First-principles data

Ti₂Sc₂O₇ (No. 12), -0.75% equibiaxial strain in (010) by rigid-ion Morse (force field) → energy relative to the unstrained cell 0.864 meV/atom, mean in-plane stress, positive in tension -1.408 GPa
MnTiLa₂O₆ (No. 225) by PBE (remark: doubtful: it includes the strain energy of another functional's geometry) → energy of formation -2.80 eV per atom
GaLiSSe (No. 164) by PBE+D3(BJ) (remark: doubtful: the cell's symmetry or starting geometry may have kept it from a lower structure) → volume 21.2 Å³ per atom
ZrHfSe₄, 2D sheet by HSE06@PBE → electron affinity 4.67 eV
PbSc2Te4 (I-4m2), at 3 GPa by revPBE → computed band gap 0.43 eV
HgZnK₄Cl₈ (No. 6) by vdW-DF-cx → energy of formation -1.81 eV per atom
Ag3CuNi2Sn2 (Amm2) by r²SCAN (remark: doubtful: it includes the strain energy of another functional's geometry) → energy of formation 0.13 eV per atom
MgCdSe2 (R3m) by PBEsol → volume 27.2 Å³ per atom
hexagonal diamond Si, -1% equibiaxial strain in (10-10) by PET-OMAD-S (machine-learned potential) → energy relative to the unstrained cell 2.260 meV/atom, mean in-plane stress, positive in tension -1.825 GPa
ZrHfN₂ (No. 156) by PBEsol → density of states within about 0.4 eV of the Fermi level 0.254 states/eV per atom, energy relative to the P-6m2 order with 25% unlike pairs -0.084 meV/atom
TiVTa₂Si₄ (No. 25), sheared by +4.5% between the [010] and [001] axes by PBEsol → computed band gap 0.00 eV
HfTa₂N₃ (No. 174) by MACE-MPA-0 (machine-learned potential) → energy of formation -1.19 eV per atom
MnS₂ (No. 227) by PBEsol → density of states within about 0.4 eV of the Fermi level 0.397 states/eV per atom, spin polarisation near the Fermi level -9.57 %, largest spin moment on one atom 2.699 μB [experiment: MnS2 (Pa-3): ordered moment = 5 μB (for Mn, 4.2 K)]
MoWS2Te2 (P-6m2), +1.5% biaxial strain in the (0001) plane by PBE+D3(BJ) (remark: without LO-TO splitting) → top optical phonon 401 cm⁻¹
SnSi₂CGe₂ (No. 156) by rev-vdW-DF2 → volume 18.4 Å³ per atom
NaCl-type CuI by GFN1-xTB (tight binding) → volume 24.3 Å³ per atom [experiment: CuI (F-43m): volume = 29.08 Å³/atom (diffraction)]